Within PBEsol, GdPd2Al3 [P6/mmm] is found to have a formation energy from the elements of -0.86 eV/atom. cubic Co4IrTi [No. 216] was studied in r²SCAN (remark: doubtful), where its average volume per atom equals 12.1 Å³ per atom. Within rVV10, orthorhombic H11Na2O8P [No. 31] (-1.5% axial strain in the [100] direction) is found to have a lowest zone-centre optic mode frequency (negative when imaginary) of 54.41 cm^-1. Within PBEsol, cubic F6HoKNaRb [No. 216] is found to have an average volume per atom of 17.0 Å³ per atom. Within GFN1-xTB (tight binding), ReWMo2Se8 [Imm2] (remark: doubtful: it relaxed to a cell whose proportions differ from the given one's by over 8%) is found to have a DOS within ~0.4 eV of E_F of 0.266 states/eV per atom. Experimentally, CoLa2MnO6 (P21/c) has a saturation moment per atom of 0.568 μB (powder, 5 K, vibrating-sample magnetometry at 5 T). Within PBEsol, rhombohedral CoLa2MnO6 [No. 148] is found to have a magnetization M of 0.60 μ_B/atom. Within PET-MAD-S 1.6 (machine-learned potential), rhombohedral As2B7N3Sb2 [No. 160] is found to have a lowest zone-centre optic mode frequency (negative when imaginary) of -41.64 cm^-1. tetragonal AuInMg2S4 [No. 121] was studied in LDA, where its calculated lowest direct band-gap energy E_dir equals 1.168 eV. Within r²SCAN+rVV10, orthorhombic Au2Co3Mn2NNi [No. 42] ((001) in-plane biaxial strain of -0.75%) is found to have a magnetization M of 1.42 μ_B/atom. Within HSE06, trigonal Te [No. 152] (+1.8% [11-20]/[1-100] shear strain) (remark: doubtful: the cell may not be fully relaxed) is found to have an average nearest-neighbor distance of 2.795 angstrom, a shortest center-to-vertex distance in the Te coordination polyhedron of 2.795 angstrom and a maximum first-shell bond length around tellurium of 2.796 angstrom. rhombohedral C2CdFeO6 [No. 148] (antiferromagnetic order between adjacent (0001) planes) was studied in HSE06, where its maximum site-projected spin moment equals 3.711 μ_B. orthorhombic FeHf2Si2 [No. 71] was studied in PBEsol (remark: without LO-TO splitting), where its maximum zone-center phonon frequency (no LO-TO splitting) equals 451 cm^-1. cubic Co4MoNb [No. 216] was studied in MACE-MPA-0 (machine-learned potential), where its average volume per atom equals 12.4 Å³ per atom. Within PBEsol, tetragonal Co2GaIr2Mn2Si [No. 115] (remark: doubtful) is found to have a MAE (positive for easy axis) of -0.056 meV per atom. Sc2S2Te [Immm] was studied in PBEsol, where its formation energy from the elements equals -1.72 eV/atom. tetragonal Co6MnTi [No. 123] ((001) in-plane biaxial strain of +1.5%) was studied in r²SCAN (remark: doubtful), where its DOS within ~0.2 eV of E_F equals 0.666 states/eV per atom, its degree of spin polarisation around E_F equals -62.23 % and its maximum site-projected spin moment equals 3.395 μ_B. Within r²SCAN, Fe6TlGe [P4/mmm] is found to have a DOS within ~0.2 eV of E_F of 0.495 states/eV per atom, a degree of spin polarisation around E_F of -18.44 % and a maximum site-projected spin moment of 2.797 μ_B. Experiment gives O2Ti (Pnma) a = 9.459, b = 2.958, c = 4.902 Å (diffraction, on the paper's own axes). Experiment gives unstrained O2Ti (O2Ti-R (ramsdellite), Pnma) a density of 3.87 g/cm³. ramsdellite-type O2Ti ((100) in-plane biaxial strain of +2%) was studied in HSE06, where its a equals 9.284 angstrom, its lattice constant b equals 3.013 angstrom, its c-axis length equals 4.991 angstrom, its density ρ equals 3.800 g/cm³, its average nearest-neighbor distance equals 1.889 angstrom and its shortest center-to-vertex distance in the O coordination polyhedron equals 1.878 angstrom. monoclinic BCl5GeH3NSi [No. 11] was studied in HSE06+D3, where its average volume per atom equals 21.3 Å³ per atom. Within PBEsol, tetragonal Cs2F4Mn [No. 139] is found to have a maximum site-projected spin moment of 4.116 μ_B. triclinic C9H9NO2 [No. 2] ((001) in-plane biaxial strain of +1.2%) was studied in HSE06+D3, where its calculated lowest direct band-gap energy E_dir equals 4.151 eV, its E(ε) − E(0) equals -0.008 meV per atom and its mean biaxial stress (tension positive) equals 0.275 GPa. Within r²SCAN, orthorhombic-I O2Zr is found to have an average electron effective mass of 1.43 m0. Within PBE0, monoclinic Cd2Mg6S9Te3Zn4 [No. 6] is found to have a calculated band-gap energy of 2.12 eV. trigonal Cd3S2Se4Zn3 [No. 156] was studied in SevenNet-0 (machine-learned potential), where its G_VRH equals 15.81 GPa, its isotropic Young's modulus in the Voigt–Reuss–Hill (VRH) scheme equals 43.02 GPa, its second-order elastic constant C11 equals 71.04 GPa, its second-order elastic constant C12 equals 42.10 GPa, its second-order elastic constant C13 equals 36.47 GPa and its second-order elastic constant C33 equals 91.11 GPa. Within r²SCAN, Cs4CuHgAs2 [C2/m] is found to have a formation energy from the elements of -0.37 eV/atom. Within r²SCAN, orthorhombic As3In4N [No. 25] is found to have a density ρ of 5.876 g/cm³, an average nearest-neighbor distance of 2.413 angstrom, an a of 4.114 angstrom, a lattice constant b of 8.327 angstrom, a c-axis length of 5.758 angstrom and a mean bond length between the As site and its 4 nearest neighbours of 2.623 angstrom. Within PET-OMAD-S (machine-learned potential), Zr2B3 [Cmcm] (+2% uniaxial strain along [001]) is found to have an average volume per atom of 11.4 Å³ per atom. trigonal F2O6P2Si [No. 147] was studied in rev-vdW-DF2, where its average electron effective mass equals 0.56 m0. monoclinic In2O3 [No. 12] (at 5 gigapascals) was studied in r²SCAN, where its maximum first-shell bond length around oxygen equals 2.368 angstrom and its dilatation ΔV/V equals -2.640 %. δ-O5PV (+2% axial strain in the [001] direction) was studied in r²SCAN, where its lowest zone-centre optic mode frequency (negative when imaginary) equals 31.75 cm^-1, its average electronic part of the relative permittivity equals 3.860, its long-wavelength refractive index n_∞ averaged over polarisation directions equals 1.965 and its birefringence n_∥ − n_⊥ relative to the optic axis equals 0.183. Within CHGNet 0.3.0 (machine-learned potential), tetragonal CoNiSn2Sr [No. 129] ((001) in-plane biaxial strain of +1%) is found to have an average volume per atom of 21.0 Å³ per atom. orthorhombic Lu3NSi [No. 63] was studied in PBEsol, where its density ρ equals 10.23 g/cm³, its average nearest-neighbor distance equals 2.439 angstrom, its a equals 3.504 angstrom, its lattice constant b equals 11.72 angstrom, its c-axis length equals 8.960 angstrom and its mean bond length between the Lu site and its 2 nearest neighbours equals 2.344 angstrom.